Simulation summary

When Ca3Ni4In4 (space group I-43m) is calculated with DFT (r2SCAN), the lattice constant a is 7.738 angstrom, the calculated density is 5.836 g/cc, the average nearest-neighbour interatomic distance is 2.673 angstrom and the minimum distance between any two atoms is 2.478 angstrom.
When rhombohedral Al₃Ga₂N₃P₂ (space group R3m) is calculated with DFT (r2SCAN), the lattice constant a is 3.400 angstrom and the lattice parameter c is 42.59 angstrom.
When triclinic AuS₂Sb (space group P-1) is calculated with DFT-PBEsol, the lattice constant a is 4.292 angstrom, the b is 8.849 angstrom and the lattice parameter c is 11.07 angstrom.
We ran DFT (r2SCAN) on phosphorus on the selenium site (PSe) in NaCl-type SeSn (sublattice concentration 1/16) and found that its lattice constant a is 5.989 angstrom, its ⟨d⟩ from the doped site to its 6 NNs is 2.861 angstrom and its atomic volume change ΔΩ/Ω_0 is -1.634 %.
When monoclinic Mo₃S₅Se₃V (space group Pm) is calculated with r2SCAN+D3(BJ), the lattice constant a is 5.579 angstrom, the b is 3.221 angstrom and the lattice parameter c is 12.42 angstrom.
We ran DFT (r2SCAN) on Ti substituting for Ta in TaW2Mo3 (space group P4/mmm) (1 in 4) and found that its lattice constant a is 3.169 angstrom, its lattice parameter c is 9.546 angstrom, its ⟨d⟩ from the doped site to its 8 NNs is 2.771 angstrom and its atomic volume change ΔΩ/Ω_0 is -0.510 %.
When selenium on the bromine site (SeBr) in tetragonal BrLi (space group P4₂/mnm) (sublattice concentration 1/16) is calculated with DFT (r2SCAN), the lattice constant a is 6.986 angstrom, the lattice parameter c is 4.233 angstrom, the ⟨d⟩ from the doped site to its 4 NNs is 2.593 angstrom and the atomic volume change ΔΩ/Ω_0 is -0.042 %.
We ran DFT (r2SCAN) on silver on the gold site (AgAu) in tetragonal Au₂BaGaMg (space group I-4m2) (sublattice concentration 1/10) and found that its lattice constant a is 4.468 angstrom, its lattice parameter c is 12.06 angstrom, its ⟨d⟩ from the doped site to its 5 NNs is 2.784 angstrom and its atomic volume change ΔΩ/Ω_0 is 0.324 %.
We ran DFT (r2SCAN) on germanium on the arsenic site (GeAs) (site 1 of 2) in orthorhombic Al₂As₃Ga₂Sb (space group Cmm2) (sublattice concentration 1/12) and found that its lattice constant a is 8.200 angstrom, its b is 8.207 angstrom, its lattice parameter c is 5.796 angstrom, its ⟨d⟩ from the doped site to its 4 NNs is 2.454 angstrom and its atomic volume change ΔΩ/Ω_0 is 0.144 %.
We ran DFT (r2SCAN) on B5N2PAs2 (space group Cm) and found that its lattice constant a is 10.01 angstrom, its b is 3.066 angstrom and its lattice parameter c is 7.480 angstrom.
When selenium on the chlorine site (SeCl) (site 3 of 6) in triclinic Cl₃Fe (space group P1) (sublattice concentration 1/24) is calculated with r2SCAN+D3(BJ), the lattice constant a is 3.699 angstrom, the b is 6.890 angstrom, the lattice parameter c is 9.276 angstrom, the ⟨d⟩ from the doped site to its 2 NNs is 2.403 angstrom and the atomic volume change ΔΩ/Ω_0 is -0.110 %.
We ran DFT (r2SCAN) on copper on the platinum site (CuPt) in tetragonal AuPt₂Sc₃ (space group P4/mmm) (sublattice concentration 1/8) and found that its lattice constant a is 3.294 angstrom, its lattice parameter c is 10.07 angstrom, its ⟨d⟩ from the doped site to its 8 NNs is 2.840 angstrom and its atomic volume change ΔΩ/Ω_0 is -0.359 %.
We ran DFT (r2SCAN) on mercury on the aluminum site (HgAl) in cubic AlMo₂W (space group Fm-3m) (25% Hg substitution) and found that its lattice constant a is 6.316 angstrom, its ⟨d⟩ from the doped site to its 8 NNs is 2.802 angstrom and its atomic volume change ΔΩ/Ω_0 is 1.986 %.
When NiV2S4 (space group C2/m) is calculated with DFT-PBEsol, the lattice constant a is 11.94 angstrom, the b is 3.174 angstrom, the lattice parameter c is 5.756 angstrom, the calculated density is 4.882 g/cc, the average nearest-neighbour interatomic distance is 2.296 angstrom and the interaxial angle β in the conventional cell is 115.7 deg.
When vanadium on the silver site in chalcopyrite AgAlSe₂ (10% V substitution) is calculated with DFT (r2SCAN), the lattice constant a is 6.016 angstrom, the lattice parameter c is 10.85 angstrom, the ⟨d⟩ from the doped site to its 4 NNs is 2.597 angstrom and the atomic volume change ΔΩ/Ω_0 is -0.280 %.
We ran DFT (r2SCAN) on tungsten on the mercury site (WHg) in stannite-type Cu₂HgSnTe₄ (sublattice concentration 1/4) and found that its lattice constant a is 6.265 angstrom, its lattice parameter c is 12.30 angstrom, its ⟨d⟩ from the doped site to its 4 NNs is 2.606 angstrom and its atomic volume change ΔΩ/Ω_0 is -0.360 %.
When triclinic Cd₆Se₃Te₄Zn (space group P1) is calculated with DFT (r2SCAN), the lattice constant a is 4.466 angstrom, the b is 7.737 angstrom and the lattice parameter c is 13.36 angstrom.
When indium on the palladium site (InPd) in tetragonal CuPdZn₂ (space group P4/mmm) (sublattice concentration 1/8) is calculated with DFT (r2SCAN), the lattice constant a is 3.895 angstrom, the lattice parameter c is 3.576 angstrom, the ⟨d⟩ from the doped site to its 12 NNs is 2.743 angstrom and the atomic volume change ΔΩ/Ω_0 is 2.099 %.
When antimony on the tellurium site (SbTe) (site 5 of 6) in trigonal Cd₂MgTe₃ (space group P3m1) (sublattice concentration 1/18) is calculated with DFT (r2SCAN), the lattice constant a is 4.622 angstrom, the lattice parameter c is 22.55 angstrom, the ⟨d⟩ from the doped site to its 4 NNs is 2.777 angstrom and the atomic volume change ΔΩ/Ω_0 is 0.025 %.
When rhodium on the zinc site (RhZn) in LiNbO3-type GeO₃Zn (space group R3c) (sublattice concentration 1/8) is calculated with DFT (r2SCAN), the lattice constant a is 5.044 angstrom, the lattice parameter c is 13.26 angstrom, the ⟨d⟩ from the doped site to its 3 NNs is 2.022 angstrom and the atomic volume change ΔΩ/Ω_0 is 2.687 %.
When half-Heusler BiDyPd is calculated with DFT-PBEsol, the lattice constant a is 6.648 angstrom. When it is measured, a = 6.634 Å (300 K, powder X-ray diffraction).
When hafnium on the vanadium site (Hf_V) in D022 Al₃V (sublattice concentration 1/9) is calculated with DFT (r2SCAN), the lattice constant a is 3.765 angstrom, the lattice parameter c is 8.315 angstrom, the ⟨d⟩ from the doped site to its 12 NNs is 2.801 angstrom and the atomic volume change ΔΩ/Ω_0 is 2.019 %.
When sulfur on the iodine site (SI) in rhombohedral I₆Na₂Tc (space group R-3) (sublattice concentration 1/24) is calculated with r2SCAN+rVV10, the lattice constant a is 7.521 angstrom, the lattice parameter c is 18.64 angstrom, the ⟨d⟩ from the doped site to its 3 NNs is 2.778 angstrom and the atomic volume change ΔΩ/Ω_0 is -0.992 %.
When Sn3Si13 (space group Pm) is calculated with DFT (r2SCAN), the lattice constant a is 6.918 angstrom, the b is 3.976 angstrom and the lattice parameter c is 13.13 angstrom.